Simulation summary

MgFeC2O6 (space group R-3); B3PW91; net spin moment: 0.40 μB per atom
Lu2MnIr4As3 (space group P-4m2); vdW-DF (remark: not the ground state); net spin moment: 0.20 μB per atom
Ru6CoCu (space group Pm-3); r²SCAN (remark: doubtful); net spin moment: 0.38 μB per atom
FeCuC5N6O (space group I4mm), -0.8% biaxial strain in the (110) plane; r²SCAN; net spin moment: 0.07 μB per atom
Fe5Si (space group P4/mmm); r²SCAN; net spin moment: 2.05 μB per atom
AuMnO2 (space group R-3m), on the lattice of AuCoO2; GGA-PBEsol; net spin moment: 0.52 μB per atom
Ni2Cu4Al (space group R3m), -1.6% biaxial strain in the (0001) plane; GGA-PBEsol; net spin moment: 0.04 μB per atom
Mn3AsCl2Br (space group Pm), -1% biaxial strain in the (010) plane; r²SCAN; net spin moment: 2.11 μB per atom
Nb4Mn4Ni4Tl3Ga (space group P-43m); HSE06 (remark: not the ground state); net spin moment: 0.92 μB per atom
URuSb2 (space group P4/nmm); MS0; net spin moment: 0.43 μB per atom
MgCo6GaC2 (space group Fm-3m), -3% uniaxial strain along [111]; r²SCAN; net spin moment: 0.51 μB per atom
Sr2ZrIrO6 (space group C2/m), at 6 GPa; LDA; net spin moment: 0.00 μB per atom
ordered Mn2FeGe0.5Si0.5 (space group P-4m2); LDA (remark: doubtful); net spin moment: 0.52 μB per atom
MnN (space group I4/mmm), -1% biaxial strain in the (100) plane; mBEEF; net spin moment: 0.00 μB per atom
hcp nickel, +2.25% shear strain between [0001] and [1-100]; LAK; net spin moment: 0.74 μB per atom [expt.: unstrained Ni (fcc, Fm-3m): saturation moment per atom 0.6 μB]
Au7AgCoSn3 (space group Imm2); HISS (remark: doubtful); net spin moment: 0.15 μB per atom
C2CuN2Se2 (space group C2/m), at 0.5 GPa; r2SCAN+D4 (remark: doubtful); net spin moment: 0.09 μB per atom
CrIn12 (space group Im-3); HSE12s (remark: not the ground state); net spin moment: 0.34 μB per atom
MnIn12 (space group Im-3), at 3 GPa; LDA (VWN); net spin moment: 0.24 μB per atom
Ti2Pt6B (space group Fm-3m); TPSS; net spin moment: 0.30 μB per atom
VSn2Pt2S10 (space group P-3m1); rev-vdW-DF2; net spin moment: 0.07 μB per atom
TaMnIr2 (space group P4/mmm), spins up-up-down; BLYP; net spin moment: 0.20 μB per atom
PbMn2F6 (space group P-31m), spins ferromagnetic; LDA+U; net spin moment: 1.11 μB per atom
Cu2Co2In3Sn (space group Pmm2), on the lattice of Cu2Au2In3Sn; r²SCAN; net spin moment: 0.40 μB per atom
manganese selenate (space group Cmcm), -2.25% biaxial strain in the (001) plane, other dimensions held; GGA-PBEsol; net spin moment: 0.83 μB per atom
YMnSb2 (space group P4/nmm); PBEsol+SOC; net spin moment: 0.00 μB per atom
PuO (space group R-3m), +2.4% uniaxial strain along [1-100]; r²SCAN; net spin moment: 0.00 μB per atom
SrV2MoO8 (space group C2/m), -2.25% biaxial strain in the (010) plane; r²SCAN; net spin moment: 0.17 μB per atom
SrRh2O6 (space group P-31m); LDA; net spin moment: 0.00 μB per atom
VPtSe3Te (space group Cm), +2% biaxial strain in the (100) plane; r2SCAN+D3(BJ); net spin moment: 0.17 μB per atom
stannite-type copper manganese tin sulfide; SCAN; net spin moment: 0.62 μB per atom [expt.: saturation moment per atom 0.5875 μB (in a saturating field, 1.4 K, vibrating-sample magnetometry)]
NaHoO2 (space group C2/m), P2/m order with 50% unlike pairs; HSEsol; net spin moment: 1.00 μB per atom